DFT results

When a neutral native Li interstitial (Liᵢ) in NaLiY₂F₈ (space group Cmcm) (24-site supercell) is calculated with DSH, the calculated width of the largest electronic gap close to EF is 8.826 eV, the calculated energy gap between occupied and unoccupied states is 3.416 eV, the total magnetization of the cell is 1 μ_B and the highest spin magnetic moment among all atomic sites is 0.073 μ_B.
When Sn substituting for Al (SnAl) (site 6 of 6) in GaAl₆P₂As₅ (space group R3m) (1 in every 18 substituted) is calculated with r2SCAN+D3(BJ)-ATM, the calculated width of the largest electronic gap close to EF is 1.224 eV and the calculated energy gap between occupied and unoccupied states is 0.000 eV.
In the lab, undoped CrSbSe3 (Pnma) shows a band gap of 0.7 eV (polycrystal, resistivity against temperature). We ran revPBE0 on Sn substituting for Sb in CrSbSe3 (space group Pnma) (1 in 8) and found that its calculated width of the largest electronic gap close to EF is 0.932 eV, its calculated energy gap between occupied and unoccupied states is 0.589 eV, its total magnetization of the cell is 23 μ_B and its highest spin magnetic moment among all atomic sites is 3.160 μ_B.
As measured, TiO2 (Pbcn) has a band gap of 3.18 eV (powder, nanostructure, valence-loss EELS and UV-VIS diffuse reflectance). We ran r²SCAN on Fe substituting for Ti (FeTi) in TiO₂-II (space group Pbcn) (1 in every 8 substituted) and found that its calculated width of the largest electronic gap close to EF is 0.566 eV and its calculated energy gap between occupied and unoccupied states is 0.566 eV.